Computed values

chalcopyrite ZnGeP₂ [No. 122], lead incorporated on the germanium sublattice (PbGe), doped with 25% lead; GGA-PBEsol; calculated widest gap near the Fermi level 0.572 eV; calculated gap between filled and empty levels 0.572 eV; vs experimental value: undoped ZnGeP2 (I-42d): band gap 2.0 eV (single crystal, absorption edge and electroreflectance)
Al4PAs3 [Pm], neutral Al vacancy (site 3 of 4), 32-atom cell; HSE; calculated widest gap near the Fermi level 1.352 eV; calculated gap between filled and empty levels 0.498 eV; net spin moment of the cell 3 μB; largest spin moment on one atom 0.297 μB